DFT results

[PET-OMAD-S (machine-learned potential)] Nb2O5 (Pbam, orthorhombic): V/N = 17.5 Å³/atom [experimental value: Nb2O5 (C2/c): volume 11.91 Å³/atom (diffraction)]
[GFN1-xTB (tight binding)] GaAs (P63/mmc): V/N = 19.8 Å³/atom [experimental value: GaAs (F-43m): volume 22.59 Å³/atom (diffraction)]